DFT-PBEsol run on tetragonal Pt3Nb2 (space group I4/mmm) finished: lowest Γ-point phonon frequency excluding acoustic modes (imaginary reported as negative) = 58.51 1/cm
optB88-vdW run on rhombohedral Sb2Te3 finished: cell volume per atom = 33.5 Å^3/atom [lab value: volume 31.24 Å³/atom (diffraction)]